Calculated properties

* MnP-type NiSi, under 20 GPa: r2SCAN meta-GGA volume 10.9 Å³ per atom; vs experimental value: NiSi (Pnma) at ambient pressure: volume 12.09 Å³/atom (diffraction)